Simulation summary

| compound | space group | functional | intrinsic resistivity at 300 K [micro-ohm cm] | lab value |
|---|---|---|---|---|
| BaNi2As2 | P-3m1 | DFT (PBEsol) | 19.7 | BaNi2As2 (I4/mmm): resistivity = 50 μΩ cm (single crystal, in the basal plane, 300 K, dc resistivity) |
| GaZn₂Y₃ | P4/mmm | DFT (PBEsol) | 55.8 | - |